Simulation summary

Within GGA-PBEsol, Hf6Nb2WIn3 (Cmmm) is found to have a density of 12.34 g/cm³, a mean distance to the nearest neighbour of 2.911 Å, a lattice constant a of 4.897 Å, a lattice constant b of 14.69 Å, a lattice constant c of 6.677 Å and a mean distance from the W site to its 8 nearest neighbours of 2.870 Å.
Within PBEsol+SOC, NaIBr₆ (R3̄, no. 148) is found to have a bulk modulus of 12 GPa.
Within HSEsol, Ti3In2Al (P4/mmm) is found to have a volume of 17 Å³/atom.
Within rVV10, black phosphorus is found to have a volume of 20 Å³/atom. In experiments on P (Cmce), the volume is 19.03 Å³/atom (293 K, diffraction).
La₂OSeF₂ (R3̄m, no. 166) was studied in r²SCAN, where its hole mass (harmonic mean over directions) equals 1.233 m_e.
Within optB88-vdW, HfZrS3Te (P3m1) is found to have a density of states within about 0.2 eV of the Fermi level of 0.214 states/eV per atom, a shear modulus (Hill average) of 23.64 GPa, a Young's modulus (Hill average) of 58.58 GPa, an elastic constant C11 of 118.6 GPa, an elastic constant C12 of 26.06 GPa and an elastic constant C13 of 12.22 GPa.
Mg₂Si (magnesium silicide) (Fm3̄m, no. 225) (+2% biaxial strain in the (111) plane) was studied in HSE, where its calculated smallest direct gap equals 2.262 eV. As measured, unstrained Mg2Si (Fm-3m) has a smallest direct gap of 2.17 eV.
Within PET-MAD-S 1.6 (machine-learned potential), Y2Zn6Sn (P-3m1) is found to have a lowest optical phonon at the zone centre (negative if imaginary) of 82.87 cm⁻¹.
Within GGA-PBEsol, MgAg₂GeSe₄ (I4̄2m, no. 121) (on the lattice of MgAg2SnSe4) is found to have a lowest optical phonon at the zone centre (negative if imaginary) of 37.80 cm⁻¹.
Ti₁₀CdIn (C2/m, no. 12) was studied in HSE12, where its calculated band gap equals 0.0 eV.
Within HSE, Mg4NbS4O (Cm) (remark: doubtful: the cell and its end members may not have kept one structure) is found to have an energy of mixing from Mg4NbO5 and Mg4NbS5 in the I4/m structure of 89.24 meV/atom.
Within HSE, ZrCu₂ (Cmcm, no. 63) is found to have a density of states within about 0.2 eV of the Fermi level of 0.724 states/eV per atom.
Within r²SCAN, Hf2ZnN (R-3m) is found to have a density of states within about 0.2 eV of the Fermi level of 0.344 states/eV per atom, a mean Fermi velocity of 5.103 10⁵ m/s, a Drude plasma energy (mean over directions) of 4.244 eV, a Drude plasma energy (in the basal plane) of 4.523 eV, a Drude plasma energy (along c) of 3.622 eV and a resistivity times mean free path, ρλ (mean over directions) of 16.04 10⁻¹⁶ Ω m².
Within PET-OMAD-S (machine-learned potential), CdAgCu (I4mm, no. 107) (remark: doubtful: it relaxed to a cell whose proportions differ from the given one's by over 8%) is found to have a formation energy of 0.0 eV/atom.
davemaoite (calcium metasilicate) (Pm3̄m, no. 221) (+1% uniaxial strain along [001]) was studied in r²SCAN, where its lowest optical phonon at the zone centre (negative if imaginary) equals 225.4 cm⁻¹, its mean electronic relative permittivity equals 3.550, its long-wavelength refractive index (mean over directions) equals 1.884 and its birefringence (extraordinary less ordinary index) equals 0.005. When unstrained CaSiO3 (wollastonite, P-1) is measured, the refractive index is 1.632 (at 589 nm, single listed value). When unstrained CaSiO3 (wollastonite, triclinic, P-1) is measured, the size of the birefringence is 0.014 (at 589 nm, natural mineral).
Within GGA-PBEsol, Ti₃W₃Au₂ (R32, no. 155) is found to have a lowest optical phonon at the zone centre (negative if imaginary) of 68.33 cm⁻¹.